First-principles data

Q: What does r2SCAN+rVV10 give for ThCoGaH2 [P-6m2]?
A: The volume is 12.9 Å³/atom.

Task: estimate the DFT (PBE) result for ZnMnFe$_{2}$O$_{6}$ [R3].
Answer: volume 10.0 Å³/atom

Task: estimate the r2SCAN+U result for Ba$_{4}$Fe$_{6}$O$_{13}$ [I-43m].
Answer: volume 19.4 Å³/atom

Q: What does DFT (r2SCAN) give for FeB-type hafnium monoboride?
A: The volume is 12.9 Å³/atom.

Task: estimate the r2SCAN+rVV10 result for BaMgS$_{2}$ [R-3m].
Answer: volume 24.3 Å³/atom

Task: estimate the DFT (r2SCAN) result for Li3AuO2 [Ibam].
Answer: volume 10.5 Å³/atom

Task: estimate the r2SCAN+rVV10 result for Cs3Ag3Bi2 [Cmcm].
Answer: volume 38.5 Å³/atom

Q: What does r2SCAN+U give for La$_{2}$NiVO$_{6}$ [P-1]?
A: The volume is 11.9 Å³/atom.

Task: estimate the vdW-DF3-opt2 result for lead bismuth oxybromide (PbBiO$_{2}$Br) [Cmcm].
Answer: volume 20.7 Å³/atom

Task: estimate the DFT (PBE) result for Pb2SnF6 [P-1].
Answer: volume 19.1 Å³/atom

Task: estimate the DFT (PBE) result for La2IrI2 [R-3m].
Answer: volume 38.1 Å³/atom

Task: estimate the r2SCAN+rVV10 result for cubic lithium bismuthide [Fm-3m].
Answer: volume 18.6 Å³/atom

Task: estimate the r2SCAN+U result for rutile manganese(II) fluoride [P4$_{2}$/mnm].
Answer: volume 13.2 Å³/atom
Experiment gives it a volume of 13.11 Å³/atom (diffraction).

Task: estimate the DFT (PBE) result for Zr$_{4}$Al$_{3}$ [P6/mmm].
Answer: volume 19.8 Å³/atom

Task: estimate the r2SCAN+rVV10 result for ZnHfN$_{2}$ [P3m1].
Answer: volume 11.9 Å³/atom

Q: What does r2SCAN+rVV10 give for LuSCl [P2$_{1}$/c]?
A: The volume is 22.8 Å³/atom.

Q: What does DFT (r2SCAN) give for Ba2MnAlAsO3 [P4/nmm]?
A: The volume is 17.1 Å³/atom.

Task: estimate the DFT (r2SCAN) result for ZrRhAs [F-43m].
Answer: volume 18.6 Å³/atom

Q: What does DFT (r2SCAN) give for CsNaCdO$_{2}$ [C2/m]?
A: The volume is 20.2 Å³/atom.

Q: What does DFT (r2SCAN) give for K$_5$RbS$_3$ [Imm2]?
A: The volume is 34.8 Å³/atom.

Task: estimate the DFT (r2SCAN) result for CaMg$_{2}$Al$_{2}$ [I4/mmm].
Answer: volume 23.8 Å³/atom

Q: What does DFT (PBE) give for NaErCl$_{4}$ [P2/c]?
A: The volume is 28.4 Å³/atom.

Q: What does r2SCAN+U give for sodium hexafluorostannate (Na$_{2}$SnF$_{6}$) [C2/m] (spin-restricted)?
A: The volume is 19.0 Å³/atom.

Task: estimate the r2SCANh result for KAgC2O5 [P21].
Answer: volume 13.1 Å³/atom